First-principles data

Compound  Space group  System  Functional  Computed smallest direct gap [eV]  experimental value
Bi<sub>2</sub>Cd<sub>2</sub>Te<sub>5</sub>  P-3m1  on the lattice of Pb2Bi2Te5  DFT-HSE06  0.181  -
Al<sub>8</sub>Se<sub>5</sub>S<sub>3</sub>  P3m1  -  PBE+D3(BJ)  2.346  -
Mo<sub>4</sub>Se<sub>3</sub>S<sub>5</sub>  Cm  -3.6% biaxial strain in the (100) plane  HSE06@PBE  1.595  -
rhombohedral perovskite AlBiO<sub>3</sub>  -  -  HSE06+D3(BJ)  4.283  -
delafossite InCuO2  R-3m  -  DFT-PBE  0.586  -
SbP  -  sheet, +1.5% biaxial strain in its plane  DFT-PBE  0.507  -
RbCsClI  P4mm  -2.4% biaxial strain in the (001) plane  DFT-PBEsol  4.092  -
In2GeHfO7  Cm  -  GW (G0W0 from PBE)  3.868  -
Mg<sub>2</sub>SSe  P-4m2  +1.2% biaxial strain in the (001) plane  HSE06@PBE  3.668  -
La2O2Se  P-3m1  +2% uniaxial strain along [0001]  DFT-PBEsol  2.334  -
InGaN<sub>2</sub>  P3m1  -  GW (G0W0 from LDA)  0.997  In0.5Ga0.5N (alloy, wurtzite, P63mc): band gap 1.75 eV (film, 295 K, optical absorption)
MgZnO2  P3m1  +1.5% biaxial strain in the (11-20) plane  DFT-PBE  1.616  MgZnO2 (alloy, P63mc): band gap 4.5 eV (film)
InMn<sub>2</sub>NaTe<sub>4</sub>  I-42m  +1.5% uniaxial strain along [110]  DFT-r2SCAN  2.062  -
Ca<sub>3</sub>P<sub>2</sub>  P-3m1  +2% uniaxial strain along [11-20]  AM05  1.396  -
InBN<sub>2</sub>  R3m  at 5 GPa  AM05  0.911  -
Bi4O4TeSe  Cmmm  -1% uniaxial strain along [010]  DFT-r2SCAN  1.398  -